{"compound": "Ru₂O₅", "space_group": "C2/c, No. 15", "method": "r²SCAN", "maximum local magnetic moment [Bohr magnetons]": 0.96, "saturation magnetic polarisation J_s [T]": 0.00, "Fermi-level spin polarization magnitude [%]": 0.00, "E(lowest non-FM order) − E(FM) [meV per magnetic atom]": -105.3}
{"compound": "CaNi₄₈Rh₁₅", "space_group": "P-6m2, No. 187", "method": "r²SCAN", "maximum local magnetic moment [Bohr magnetons]": 0.96, "saturation magnetic polarisation J_s [T]": 0.82, "Fermi-level spin polarization magnitude [%]": 80, "E(lowest non-FM order) − E(FM) [meV per magnetic atom]": 31}
{"compound": "L10 MnGa", "method": "OFR2", "maximum local magnetic moment [Bohr magnetons]": 2.59, "saturation magnetic polarisation J_s [T]": 1.14, "Fermi-level spin polarization magnitude [%]": 24, "E(lowest non-FM order) − E(FM) [meV per magnetic atom]": 53, "expt.": "MnGa (L1_0, P4/mmm): saturation magnetisation 0.78 T"}
{"compound": "V₃Ge₂Si₄", "space_group": "C222, No. 21", "method": "r²SCAN", "remark": "the magnetic order is undecided", "maximum local magnetic moment [Bohr magnetons]": 0.24, "saturation magnetic polarisation J_s [T]": 0.07, "Fermi-level spin polarization magnitude [%]": 15, "E(lowest non-FM order) − E(FM) [meV per magnetic atom]": 1}
{"compound": "KCu₃O₄", "space_group": "Cmmm, No. 65", "method": "r2SCAN+U+rVV10", "maximum local magnetic moment [Bohr magnetons]": 0.58, "saturation magnetic polarisation J_s [T]": 0.00, "E(lowest non-FM order) − E(FM) [meV per magnetic atom]": -64.5}
{"compound": "FeNi₂Zn", "space_group": "Pmma, No. 51", "method": "r²SCAN", "maximum local magnetic moment [Bohr magnetons]": 3.14, "saturation magnetic polarisation J_s [T]": 1.04, "Fermi-level spin polarization magnitude [%]": 36, "E(lowest non-FM order) − E(FM) [meV per magnetic atom]": 12}
{"compound": "CaCo₄B", "space_group": "P6/mmm, No. 191", "method": "r²SCAN", "maximum local magnetic moment [Bohr magnetons]": 2.09, "saturation magnetic polarisation J_s [T]": 0.00, "Fermi-level spin polarization magnitude [%]": 0.00, "E(lowest non-FM order) − E(FM) [meV per magnetic atom]": -18}
{"compound": "Hf₅Co₂Ni₁₀", "space_group": "Imm2, No. 44", "method": "r²SCAN", "maximum local magnetic moment [Bohr magnetons]": 1.33, "saturation magnetic polarisation J_s [T]": 0.13, "Fermi-level spin polarization magnitude [%]": 24, "E(lowest non-FM order) − E(FM) [meV per magnetic atom]": 9}
{"compound": "Ta₂FeNiGe₂", "space_group": "Pmn2₁, No. 31", "method": "r²SCAN", "maximum local magnetic moment [Bohr magnetons]": 2.10, "saturation magnetic polarisation J_s [T]": 0.00, "Fermi-level spin polarization magnitude [%]": 0.00, "E(lowest non-FM order) − E(FM) [meV per magnetic atom]": -41}
{"compound": "Zr24AsO47", "space_group": "P1", "method": "GGA-PBEsol", "maximum local magnetic moment [Bohr magnetons]": 0.23, "saturation magnetic polarisation J_s [T]": 0.00, "E(lowest non-FM order) − E(FM) [meV per magnetic atom]": -4}
{"compound": "Fe₃Ni₉Zn₂P₇", "space_group": "P-6, No. 174", "method": "r²SCAN", "maximum local magnetic moment [Bohr magnetons]": 1.79, "saturation magnetic polarisation J_s [T]": 0.00, "Fermi-level spin polarization magnitude [%]": 0.00, "E(lowest non-FM order) − E(FM) [meV per magnetic atom]": -54}
{"compound": "WCo₆Pt", "space_group": "Amm2, No. 38", "method": "r²SCAN", "maximum local magnetic moment [Bohr magnetons]": 1.79, "saturation magnetic polarisation J_s [T]": 0.00, "Fermi-level spin polarization magnitude [%]": 0.00, "E(lowest non-FM order) − E(FM) [meV per magnetic atom]": -6}
{"compound": "BaAg(SO₄)₂", "space_group": "C2/m, No. 12", "method": "r²SCAN", "maximum local magnetic moment [Bohr magnetons]": 0.48, "saturation magnetic polarisation J_s [T]": 0.00, "E(lowest non-FM order) − E(FM) [meV per magnetic atom]": -31}
{"compound": "Eu₃GaO", "space_group": "Imma, No. 74", "method": "r²SCAN", "maximum local magnetic moment [Bohr magnetons]": 6.66, "saturation magnetic polarisation J_s [T]": 0.00, "Fermi-level spin polarization magnitude [%]": 0.00, "E(lowest non-FM order) − E(FM) [meV per magnetic atom]": -21}
{"compound": "In₁₄CrGe₆S₂₈", "space_group": "P1, No. 1", "method": "r2SCANh", "remark": "the magnetic order is undecided", "maximum local magnetic moment [Bohr magnetons]": 3.43, "saturation magnetic polarisation J_s [T]": 0.04}
{"compound": "NaNb₈O₁₄", "space_group": "Pbam, No. 55", "method": "r²SCAN", "remark": "the magnetic order is undecided", "maximum local magnetic moment [Bohr magnetons]": 0.07, "saturation magnetic polarisation J_s [T]": 0.04, "Fermi-level spin polarization magnitude [%]": 75, "E(lowest non-FM order) − E(FM) [meV per magnetic atom]": 3}
{"compound": "ilmenite-type MnVO₃", "space_group": "P-1, No. 2", "method": "r²SCAN", "maximum local magnetic moment [Bohr magnetons]": 3.91, "saturation magnetic polarisation J_s [T]": 0.00, "E(lowest non-FM order) − E(FM) [meV per magnetic atom]": -12}
{"compound": "Mg₂Cr₃N₅", "space_group": "P6₃/mmc, No. 194", "method": "r²SCAN", "maximum local magnetic moment [Bohr magnetons]": 2.02, "saturation magnetic polarisation J_s [T]": 0.00, "Fermi-level spin polarization magnitude [%]": 0.00, "E(lowest non-FM order) − E(FM) [meV per magnetic atom]": -93}
{"compound": "NiGa₄N₅", "space_group": "P-4m2, No. 115", "method": "r²SCAN", "maximum local magnetic moment [Bohr magnetons]": 1.08, "saturation magnetic polarisation J_s [T]": 0.00, "Fermi-level spin polarization magnitude [%]": 0.00, "E(lowest non-FM order) − E(FM) [meV per magnetic atom]": -92}
{"compound": "LiMnO2", "space_group": "P21/c", "method": "r2SCAN+U", "maximum local magnetic moment [Bohr magnetons]": 3.37, "saturation magnetic polarisation J_s [T]": 0.00, "E(lowest non-FM order) − E(FM) [meV per magnetic atom]": -19, "expt.": "LiMnO2 (Pmmn): ordered moment 3.69 μB (for Mn, 11 K, neutron powder diffraction)"}
{"compound": "GdMg15PSe15", "space_group": "I4mm", "method": "r²SCAN", "remark": "the magnetic order is undecided", "maximum local magnetic moment [Bohr magnetons]": 0.90, "saturation magnetic polarisation J_s [T]": 0.02}
{"compound": "HfMn2", "space_group": "R-3m", "method": "r²SCAN", "maximum local magnetic moment [Bohr magnetons]": 2.87, "saturation magnetic polarisation J_s [T]": 0.54, "Fermi-level spin polarization magnitude [%]": 33, "E(lowest non-FM order) − E(FM) [meV per magnetic atom]": -109}
{"compound": "Sm₅ZrN₆", "space_group": "P6₃/mmc, No. 194", "method": "r²SCAN", "remark": "4f moments left out; the magnetic order is undecided", "maximum local magnetic moment [Bohr magnetons]": 0.17, "saturation magnetic polarisation J_s [T]": 0.03, "Fermi-level spin polarization magnitude [%]": 7, "E(lowest non-FM order) − E(FM) [meV per magnetic atom]": 0.0}
{"compound": "KMn₅Ge₃", "space_group": "Cmcm, No. 63", "method": "r²SCAN", "maximum local magnetic moment [Bohr magnetons]": 3.89, "saturation magnetic polarisation J_s [T]": 0.00, "Fermi-level spin polarization magnitude [%]": 0.00, "E(lowest non-FM order) − E(FM) [meV per magnetic atom]": -149}
{"compound": "Y₂ZrN₃", "space_group": "P6₃/mmc, No. 194", "method": "r²SCAN", "remark": "the magnetic order is undecided", "maximum local magnetic moment [Bohr magnetons]": 0.18, "saturation magnetic polarisation J_s [T]": 0.08, "Fermi-level spin polarization magnitude [%]": 7, "E(lowest non-FM order) − E(FM) [meV per magnetic atom]": 2}
{"compound": "eta-carbide W₃Co₃C", "method": "r²SCAN", "maximum local magnetic moment [Bohr magnetons]": 1.74, "saturation magnetic polarisation J_s [T]": 0.69, "Fermi-level spin polarization magnitude [%]": 16, "E(lowest non-FM order) − E(FM) [meV per magnetic atom]": 93}
{"compound": "EuZn₇V₁₆O₄₈", "space_group": "C2/m, No. 12", "method": "r²SCAN", "remark": "the magnetic order is undecided", "maximum local magnetic moment [Bohr magnetons]": 6.36, "saturation magnetic polarisation J_s [T]": 0.10, "E(lowest non-FM order) − E(FM) [meV per magnetic atom]": 0.0}
{"compound": "NbFeGe₂", "space_group": "Pbam, No. 55", "method": "r²SCAN", "maximum local magnetic moment [Bohr magnetons]": 2.43, "saturation magnetic polarisation J_s [T]": 0.00, "Fermi-level spin polarization magnitude [%]": 0.00, "E(lowest non-FM order) − E(FM) [meV per magnetic atom]": -29}
{"compound": "AgNb2O6", "space_group": "I222", "method": "r²SCAN", "maximum local magnetic moment [Bohr magnetons]": 0.44, "saturation magnetic polarisation J_s [T]": 0.00, "E(lowest non-FM order) − E(FM) [meV per magnetic atom]": -15}
{"compound": "Cs₂Ni₃₃Ge₁₅", "space_group": "P-3m1, No. 164", "method": "r2SCAN+rVV10", "remark": "the magnetic order is undecided", "maximum local magnetic moment [Bohr magnetons]": 0.06, "saturation magnetic polarisation J_s [T]": 0.02, "Fermi-level spin polarization magnitude [%]": 28, "E(lowest non-FM order) − E(FM) [meV per magnetic atom]": 0.0}
{"compound": "Al₃CrO₆", "space_group": "R3, No. 146", "method": "r²SCAN", "maximum local magnetic moment [Bohr magnetons]": 2.40, "saturation magnetic polarisation J_s [T]": 0.00, "E(lowest non-FM order) − E(FM) [meV per magnetic atom]": -2}
{"compound": "Hf₃₁RuO₆₄", "space_group": "Cm, No. 8", "method": "r²SCAN", "remark": "the magnetic order is undecided", "maximum local magnetic moment [Bohr magnetons]": 1.14, "saturation magnetic polarisation J_s [T]": 0.02}